BiAlS2 (P2/c) by r2SCAN → net magnetization 0.0 μB per atom
Ba₇Ca₈Ni(O₂)₁₆ (P1) by PBE0 → net magnetization 0.0 μB per atom
CaPbV₂O₈ (Pnnm) by r2SCAN+U → net magnetization 0.0 μB per atom
Rb₃LuF₆ (Ia3̄) by r2SCAN+rVV10 → net magnetization 0.0 μB per atom
FeGaO₃ (P2₁/m) by r2SCAN+U → net magnetization 0.0 μB per atom; vs experiment: FeGaO3 (orthorhombic Pc2_1n, Pna21): saturation moment per atom 0.09 μB (ceramic, 5 K, vibrating sample magnetometry)
Mg₈Mo₁₆PoO₅₅ (P1) by HSE06 → net magnetization 0.0 μB per atom
GdInTeO₆ (P321) by BEEF-vdW (remark: the magnetic order is undecided) → net magnetization 0.3 μB per atom
KBa₇Bi₄Sc₄O₂₄ (P4̄3m) by r2SCAN → net magnetization 0.0 μB per atom
Lu₃InN₄ (P2/c) by r2SCAN → net magnetization 0.0 μB per atom
Na₂BaGeTe₄ (I4̄2m) by PBEsol → net magnetization 0.0 μB per atom
MgAuW₃N₅ (R3m) by r2SCAN → net magnetization 0.0 μB per atom
BaSc₃Bi (I4/mmm) by r2SCAN+rVV10 → net magnetization 0.2 μB per atom